DFT results

r2SCAN meta-GGA run on Pt3Pd2Ni3Si4 [Pm], +1% uniaxial strain along [001] finished: density of states within about 0.4 eV of the Fermi level = 0.196 states/eV per atom
Tersoff (force field) run on WZ gallium(III) arsenide, +3.6% uniaxial strain along [0001], other dimensions held (remark: without LO-TO splitting) finished: top optical phonon = 334 cm-1; vs experimental value: GaAs (P63mc): highest zone-centre phonon 267 cm⁻¹ (nanostructure, Raman scattering at room temperature)
r2SCAN meta-GGA run on In3GaAlP5 [Imm2] finished: longest distance from P to its first shell of neighbours = 2.542 Å
DFT (PBEsol) run on MnKP [P4/nmm] finished: density = 2.674 g/cm³, mean distance to the nearest neighbour = 2.616 Å, lattice constant a = 3.868 Å, lattice constant c = 10.38 Å, mean distance from the P site to its 4 nearest neighbours = 2.308 Å; vs experimental value: a = 4.235, c = 7.617 Å (diffraction)